Simulation summary

Q: What does DFT-PBEsol give for Cd5S3Se2 in R3m, #160 ((0001) plane strained biaxially by +3%)?
A: The strain along the (0001) plane normal is -2.643 %.

Q: What does DFT-PBE give for Al3ScO6 in Cm, #8 (constrained to the GaAl3O6 lattice)?
A: The average electron effective mass is 0.45 m_e.

Measurements on unstrained MgAl2S4 (Pnma) find a band gap of 4.14 eV (single crystal, 300 K, optical energy gap).
Q: What does DFT-PBE give for MgAl2S4 in Fd-3m (-0.5% biaxial strain in the (001) plane)?
A: The calculated E_gap is 2.63 eV.

Q: What does HSE06@PBE give for AlIn5N6 in R3, #146?
A: The calculated smallest valence-to-conduction band gap at the same k-point is 1.038 eV.

Q: What does DFT-PBEsol give for WTaTiN3 in Pm, #6?
A: The volume per atom is 10.0 Å³/atom.

In the lab, unstrained Lu2Si2O7 (C2/m) shows a volume of 12.51 Å³/atom (293 K, diffraction).
Q: What does MACE-MPA-0 (machine-learned potential) give for Lu2Si2O7 in C2/m (-1% biaxial strain in the (010) plane)?
A: The volume per atom is 12.6 Å³/atom.

Q: What does PBE+U give for Tl2Ti2V2O11 in C2/m?
A: The magnetization M is 0.10 μ_B/atom.

Task: estimate the DFT-PBEsol result for AuCoMn2 in P4/mmm, #123 (under +1.8% shear between [110] and [001]) (remark: not the ground state).
Answer: mean density of states in a window of roughly ±0.2 eV centred on EF 0.506 states/eV per atom, average Fermi velocity 4.565 10⁵ m/s, spin polarization P close to the Fermi level -17.32 %, largest on-site spin moment 3.370 μ_B, strain energy 1.516 meV per atom and shearing stress (τ) 1.993 GPa

Task: estimate the DFT (LDA) result for CdZnSSe in P3m1 (-3.6% uniaxial strain along [0001]).
Answer: volume per atom 22.6 Å³/atom

Q: What does SevenNet-0 (machine-learned potential) give for Sn2GaInO6 in R3, #146?
A: The volume per atom is 13.1 Å³/atom.

Q: What does PET-MAD-S 1.6 (machine-learned potential) give for Mo3Hf2SiCN3 in Imm2, #44?
A: The formation energy is -0.63 eV/atom.

Task: estimate the PET-OMat-S (machine-learned potential) result for WO2 in P42/mnm, #136 (constrained to the SnO2 lattice) (remark: without LO-TO splitting).
Answer: top zone-centre optical mode 812 1/cm

Q: What does DFT-PBEsol give for HfCo6Ge6 in P6/mmm (-2.4% uniaxial strain along [1-100])?
A: The calculated E_gap is 0.00 eV.

Q: What does PBE0@PBE give for NbTaNa2O6 in P4/mmm, #123 ((001) plane strained biaxially by -4.5%)?
A: The calculated E_gap is 4.44 eV.

Task: estimate the DFT-r2SCAN result for Ti2LuNaO6 in Amm2, #38.
Answer: average electron effective mass 1.62 m_e

Q: What does PET-OMat-S (machine-learned potential) give for Zn2CuNi in Pmmm, #47 ((010) plane strained biaxially by -1.2%)?
A: The strain energy is 0.554 meV per atom and the average in-plane stress (tensile positive) is -0.700 GPa.

Task: estimate the PET-OMat-S (machine-learned potential) result for Al2NP in P3m1, #156 ((0001) plane strained biaxially by +1.2%).
Answer: lowest ω_opt(Γ) (< 0 if imaginary) 145.7 1/cm

Q: What does DFT-PBEsol give for Zr2LaNaO6 in Pmma, #51 (ordering with Pmma symmetry, 67% of pairs unlike) (remark: doubtful)?
A: The average electron effective mass is 0.72 m_e.

Task: estimate the DFT-PBEsol result for ZrTaW2N4 in R-3m.
Answer: density 13.71 g/cm³, average nearest-neighbor distance ⟨dNN⟩ 2.168 angstrom, a-axis lattice constant 3.134 angstrom, length of lattice vector c 29.73 angstrom and average distance from the W site to its 6 nearest neighbors 2.174 angstrom

Task: estimate the DFT-PBE result for AlAuAsCl in R3m, #160.
Answer: volume per atom 25.9 Å³/atom

Task: estimate the WC result for TiHfY2O7 in C2/m, #12 (ordering with C2/m symmetry, 100% of pairs unlike).
Answer: hole conductivity effective mass (directional harmonic mean) 1.553 m_e and ΔE vs. Cm order -0.012 meV per atom

Task: estimate the rSCAN result for La2AgCuSi2 in P-6m2 (+1.6% uniaxial strain along [0001]).
Answer: calculated E_gap 0.00 eV

Q: What does DFT-r2SCAN give for TiSSe in P3m1 (on the lattice of HfSSe)?
A: The calculated E_gap is 0.39 eV.

Task: estimate the revTPSS result for Li7NaO4 in Cm, #8 (remark: doubtful: it includes the strain energy of another functional's geometry).
Answer: formation energy -1.72 eV/atom